## BAlN2 (No. 156)
GGA-PBE results
mean atomic volume: 8.3 Å^3/atom

## ZrSnTe4 (No. 156), -1.6% biaxial strain parallel to (0001)
PBE+D3(BJ) results
mean atomic volume: 29.7 Å^3/atom

## ScGa2AlO6 (No. 8)
MACE-MPA-0 (machine-learned potential) results
mean atomic volume: 11.1 Å^3/atom

## ScAlO3 (R3c), -1.6% biaxial strain in the (0001) plane
PET-OMat-S (machine-learned potential) results
mean atomic volume: 9.8 Å^3/atom
measured: unstrained ScAlO3 (Pnma): volume 9.30 Å³/atom (283 K, diffraction)

## rock salt cadmium(II) telluride
r²SCAN results
mean atomic volume: 28.2 Å^3/atom
measured: CdTe (F-43m): volume 34.01 Å³/atom (diffraction)

## Cu4MgPb (No. 187), P = 10 GPa
GGA-PBEsol results
mean atomic volume: 13.8 Å^3/atom

## LuScSi2O7 (C2), +1.6% biaxial strain in the (010) plane
GGA-PBE results
mean atomic volume: 12.5 Å^3/atom

## tritin tetranitride (No. 159), +1.2% strain applied along the [1-100] axis
SevenNet-l3i5 (machine-learned potential) results
mean atomic volume: 17.6 Å^3/atom

## Au4Ag2Pd3Sb3 (No. 156)
MACE-MPA-0 (machine-learned potential) results
mean atomic volume: 23.1 Å^3/atom

## Cd3Se2Te (No. 186)
r²SCAN results
mean atomic volume: 31.0 Å^3/atom

## KLaHfNbO6 (F-43m)
MACE-MPA-0 (machine-learned potential) results
mean atomic volume: 13.7 Å^3/atom

## lanthanum stannate pyrochlore
GGA-PBE results
mean atomic volume: 14.6 Å^3/atom